Simulation summary

Measurements on VOBr (Pmmn) find a volume of 17.92 Å³/atom (diffraction). Calculations on orthorhombic vanadium(III) oxybromide [Pmmn] with r2SCAN+U+rVV10 yield a cell volume per atom of 18.0 Å³ per atom.

With r2SCAN, we obtain for triclinic Ti₂Ba₅N₆ [P1̄] a cell volume per atom of 20.1 Å³ per atom.

As measured, K2NaAlF6 (Fm-3m) has a volume of 13.36 Å³/atom (diffraction). With r2SCAN, we obtain for cubic dipotassium sodium hexafluoroaluminate [Fm3̄m] a cell volume per atom of 13.2 Å³ per atom.

With r2SCAN, we obtain for Cu2InAlTe4 [I-4] a cell volume per atom of 28.8 Å³ per atom.

With rev-vdW-DF2, we obtain for rhombohedral Sc₂Se₂S [R3̄m] a cell volume per atom of 22.6 Å³ per atom.

Calculations on ZnIn2GeN4 [Pmn21] with r2SCAN yield a cell volume per atom of 13.4 Å³ per atom.

Calculations on orthorhombic NbSeS [Pnma] with r2SCAN+D4 yield a cell volume per atom of 21.4 Å³ per atom.

With r2SCAN, we obtain for Ba2Cu3VS6 [C2/c] a cell volume per atom of 22.0 Å³ per atom.

With optB86b-vdW, we obtain for tetragonal Mg₂La₃ [I4/mmm] a cell volume per atom of 31.4 Å³ per atom.

Calculations on monoclinic CrMg₁₅Si₈O₃₂ [C2/m] with r2SCAN0 yield a cell volume per atom of 9.2 Å³ per atom.

With r2SCAN, we obtain for tetragonal NbTiHf₂O [P4/mmm] (spin-unpolarized) a cell volume per atom of 16.6 Å³ per atom.

Calculations on SrAu5Cd [I-4m2] with r2SCAN yield a cell volume per atom of 20.6 Å³ per atom.

Calculations on HfNbNi6 [Pmm2] with r2SCAN yield a cell volume per atom of 12.3 Å³ per atom.

Calculations on trigonal V₂ScRb₃O₈ [P3̄m1] with r2SCAN yield a cell volume per atom of 16.4 Å³ per atom.

With r2SCAN, we obtain for tetragonal Ag₂Pm₃ [P4/mmm] a cell volume per atom of 27.4 Å³ per atom.

Experiment gives CaV3O7 (Pnma) a volume of 13.00 Å³/atom (200 K, diffraction). Calculations on CaV3O7 [Pnma] with r2SCAN+U yield a cell volume per atom of 13.0 Å³ per atom.

Calculations on monoclinic Nb₄Bi₅AgO₁₈ [Cm] with r2SCAN+D4 yield a cell volume per atom of 13.4 Å³ per atom.

Calculations on triclinic Nb₈Lu₇SrC₁₆ [P1̄] with r2SCAN yield a cell volume per atom of 12.8 Å³ per atom.

Calculations on orthorhombic Pb₅Au₃Ba₂ [Ibam] with r2SCAN yield a cell volume per atom of 30.2 Å³ per atom.

With r2SCAN+U, we obtain for Ca2WO5 [P21/c] a cell volume per atom of 12.9 Å³ per atom.

With PBEsol, we obtain for orthorhombic CdY₄S₂ [Cmcm] a cell volume per atom of 24.1 Å³ per atom.

With r2SCAN+rVV10, we obtain for cubic Si₇C [P4̄3m] a cell volume per atom of 17.2 Å³ per atom.

Calculations on CaScBi [I4/mmm] with revTPSS yield a cell volume per atom of 28.6 Å³ per atom.

Calculations on NaCu(SO4)F [C2/c] with r2SCAN+U yield a cell volume per atom of 11.6 Å³ per atom.

With r2SCAN, we obtain for Zr40In10N20S [Cm] (no spin) a cell volume per atom of 16.6 Å³ per atom.

As measured, KTcO4 (I41/a) has a volume of 16.99 Å³/atom (diffraction). Calculations on scheelite-type KTcO4 [I41/a] with r2SCAN+rVV10 yield a cell volume per atom of 16.2 Å³ per atom.

With r2SCAN+U, we obtain for Ni2V8O15 [C2/c] a cell volume per atom of 9.9 Å³ per atom.

With r2SCAN, we obtain for orthorhombic Ga₃O₃N [Imm2] a cell volume per atom of 10.3 Å³ per atom.

With r2SCAN, we obtain for Ra3Zn2Ga [C2/c] a cell volume per atom of 37.2 Å³ per atom.

Calculations on monoclinic ZnCu₂SiTe₂Se₂ [C2] with r2SCAN+rVV10 yield a cell volume per atom of 23.4 Å³ per atom.

With r2SCAN, we obtain for chalcopyrite AgTlS₂ a cell volume per atom of 25.7 Å³ per atom.

Calculations on cubic Zn₂La₄N [Fd3̄m] with r2SCAN yield a cell volume per atom of 25.4 Å³ per atom.